{"formula": "nickel tin fluoride (NiSnF4)", "sg": "P-1, No. 2", "xc": "r²SCAN+U", "cell volume per atom [Å^3/atom]": 13.4}
{"formula": "Ca2LaO6Sb", "sg": "Pc, No. 7", "xc": "r2SCAN meta-GGA", "cell volume per atom [Å^3/atom]": 13.7}
{"formula": "LiSr3IrO6", "sg": "C2/c", "xc": "r2SCAN meta-GGA", "cell volume per atom [Å^3/atom]": 13.6}
{"formula": "barium gallium nitride (Ba3Ga2N4)", "sg": "Pnna, No. 52", "measured": "volume = 18.23 Å³/atom (diffraction)", "xc": "r2SCAN meta-GGA", "cell volume per atom [Å^3/atom]": 18.2}
{"formula": "rubidium manganese chloride (Rb3Mn2Cl7)", "sg": "I4/mmm, No. 139", "measured": "volume = 28.21 Å³/atom (diffraction)", "xc": "r²SCAN+U+rVV10", "cell volume per atom [Å^3/atom]": 27.5}
{"formula": "praseodymium ruthenium germanide (Pr2Ru3Ge5)", "sg": "P4/mnc, No. 128", "measured": "volume = 17.77 Å³/atom (298 K, diffraction)", "xc": "r2SCAN meta-GGA", "cell volume per atom [Å^3/atom]": 18.2}
{"formula": "LaMgO6SrTa", "sg": "Pc, No. 7", "xc": "r2SCAN meta-GGA", "cell volume per atom [Å^3/atom]": 12.7}
{"formula": "Ca2La3O14Sb3", "sg": "R-3m, No. 166", "xc": "r2SCAN meta-GGA", "cell volume per atom [Å^3/atom]": 13.9}
{"formula": "potassium mercury tin selenide (K2HgSnSe4)", "sg": "I-42m, No. 121", "measured": "volume = 28.27 Å³/atom (diffraction)", "xc": "r²SCAN+rVV10", "cell volume per atom [Å^3/atom]": 28.0}
{"formula": "Zr2S3", "sg": "C2/m", "xc": "r2SCAN meta-GGA", "cell volume per atom [Å^3/atom]": 20.5}
{"formula": "silver indium tin selenide (AgInSnSe4)", "sg": "Imma, No. 74", "xc": "r²SCAN+rVV10", "cell volume per atom [Å^3/atom]": 25.7}
{"formula": "ordered In0.25Ga0.75N", "sg": "P3m1, No. 156", "xc": "r2SCAN meta-GGA", "cell volume per atom [Å^3/atom]": 12.4}